Simulation summary

When Be2SSe (I-42d) (at 8 GPa) is calculated with PBEsol+D3(BJ)-ATM, the theoretical band gap is 2.48 eV.

We ran PET-MAD-S 1.6 (machine-learned potential) on AlWSrBaO$_6$ (F$\bar{4}$3m, cubic) and found that its volume is 12.0 Å³ per atom.

We ran HSE06 on Al$_4$NSb$_3$ (I$\bar{4}$2m, tetragonal) and found that its theoretical smallest direct gap is 0.947 eV.

When Co$_4$Ca$_4$BCSi$_2$ (C2/m, monoclinic) is calculated with PET-OMat-S (machine-learned potential), the bulk modulus is 83 GPa.

We ran WC on chalcopyrite ZnSiN$_2$ and found that its formation energy is -1.09 eV per atom.

We ran rev-vdW-DF2 on Cu$_2$ThSr$_2$S$_5$ (C2/m, monoclinic) and found that its electron effective mass is 0.53 electron masses.

When W$_5$MnSi$_2$ (P$\bar{4}$m2, tetragonal) is calculated with r2SCAN (remark: doubtful: a missing or small moment may come from starting with too little spin, or none), the energy of mixing from Mn3Si and W3Si in the Pm-3n structure is 53.09 meV/atom.

We ran r²SCAN+rVV10 on PbZr$_3$Sr$_4$O$_{12}$ (Im$\bar{3}$m, cubic) and found that its electron effective mass is 0.37 electron masses.

We ran r2SCAN on Li5NI2 (Immm) and found that its electron effective mass is 0.44 electron masses.

We ran LDA on KLaO2 (R-3m) (at 7.5 GPa) and found that its volume is 16.3 Å³ per atom. Measurements on KLaO2 (R-3m) at ambient pressure find a volume of 18.49 Å³/atom (diffraction).

We ran PBEsol on Bi$_4$O$_7$ (P$\bar{1}$, triclinic) and found that its lowest optical phonon at the zone centre (negative if imaginary) is 44.78 cm⁻¹.

We ran r2SCAN on ZrHf2B6 (P6/mmm) (remark: without LO-TO splitting) and found that its highest zone-center phonon is 811 cm⁻¹.

We ran r²SCAN+rVV10 on SnSc2Te4 (R-3m) and found that its formation energy is -1.05 eV per atom.

When ZnPd$_2$TiLa (I$\bar{4}$m2, tetragonal) is calculated with r2SCAN, the formation energy is -0.57 eV per atom.

We ran N12 on Sn$_3$Pb$_3$S$_4$Se$_2$ (P3m1, trigonal) (+2% uniaxial strain along [0001]) and found that its theoretical band gap is 0.35 eV.

When YRb$_3$Cl$_6$ (R$\bar{3}$, rhombohedral) is calculated with PBEsol (remark: doubtful), the hole mass (harmonic mean over directions) is 4.245 m_e.